PET-OMat-S+D3(BJ) (machine-learned potential) run on MoSeTe in P3m1, #156 finished: atomic volume = 22 A^3/atom
PBE+D3(BJ)-ATM run on ZrPtS4 in P2/m, +1.6% biaxial strain in the (100) plane finished: atomic volume = 20 A^3/atom
PET-OMat-S (machine-learned potential) run on antifluorite dipotassium monosulfide finished: atomic volume = 35 A^3/atom [experimental value: volume = 33.65 Å³/atom (diffraction)]
GGA-PBEsol run on GeBi2Se2Te2 in Imm2, #44 finished: atomic volume = 31 A^3/atom
SevenNet-0 (machine-learned potential) run on ScGaZnO4 in R3m, #160 finished: atomic volume = 12 A^3/atom
PET-OMat-S (machine-learned potential) run on ordered Mg0.75Zn0.25O in P4/mmm, #123, at 10 GPa finished: atomic volume = 9 A^3/atom
GGA-PBE run on TiMoCS in P-6m2, #187 finished: atomic volume = 13 A^3/atom
rev-vdW-DF2 run on epsilon-Hf3N2 finished: atomic volume = 14 A^3/atom
r²SCAN run on indium orthophosphate in Pnma, #62, -2.4% uniaxial strain along [010] finished: atomic volume = 12 A^3/atom [experimental value: unstrained InPO4 (Cmcm): volume = 11.75 Å³/atom (diffraction)]
GGA-PBE run on YSc2In2N5 in Imm2, -1% uniaxial strain along [100] finished: atomic volume = 13 A^3/atom
GGA-PBEsol run on HfNbSi2 in Pmmm, #47 finished: atomic volume = 16 A^3/atom
GGA-PBEsol run on L12 Pt3Sn, at 4 GPa finished: atomic volume = 16 A^3/atom [experimental value: Pt3Sn (Pm-3m) at ambient pressure: volume = 16.00 Å³/atom (diffraction)]
SevenNet-0 (machine-learned potential) run on ZrSi2N4 in I-42d, #122 finished: atomic volume = 11 A^3/atom
GGA-PBEsol run on TiTa5C6 in P-3m1, #164 finished: atomic volume = 11 A^3/atom
GFN1-xTB (tight binding) run on SiGe in P-3m1, -3% uniaxial strain along [0001] finished: atomic volume = 23 A^3/atom
PET-OMat-S (machine-learned potential) run on CuAl in Pm-3m, #221 finished: atomic volume = 13 A^3/atom [experimental value: CuAl (C2/m): volume = 14.03 Å³/atom (diffraction)]